First-principles data

compound & symmetry & theory & remark & result & observed \\
\hline
anti-La2O3-type Mg$_3$Sb$_2$ & - & DFT (PBEsol) & - & a 4.552 Å; c-axis length 7.177 Å & a = 4.582, c = 7.243 Å (La2O3 type, alpha form) \\
orthorhombic CsErZnSe$_3$ & Cmcm, No. 63 & HSE06+D3 & - & E$_{form}$ -1.65 eV per atom & - \\
211 MAX phase Ta$_2$AlC & - & MS2 & - & atomic volume 14.1 Å3/atom & - \\
cubic lithium hydride (LiH) & Fm$\bar{3}$m, No. 225 & r2SCAN+D4 & - & bulk modulus B 36 GPa & bulk modulus = 34.8 GPa (polycrystal, 298 K, isothermal, 7Li isotope, Born-Mayer fit, static compression) \\
3R-copper indium oxide & - & HSE06+D3 & - & calculated energy band gap 1.81 eV & - \\
Cs3Sb2Br9 & P-3m1 & RPBE & - & calculated energy band gap 2.28 eV & optical gap = 2.52 eV (powder, absorption edge) \\
szomolnokite (FeSO$_4$·H$_2$O) & C2/c, No. 15 & HSE06+D3 & D3 may have made this false & calculated energy band gap 4.32 eV & - \\
tetragonal yttrium chromate(V) (YCrO$_4$) & I4$_1$/amd, No. 141 & rev-vdW-DF2 & - & magnetic moment per atom 0.17 μ_B/atom & - \\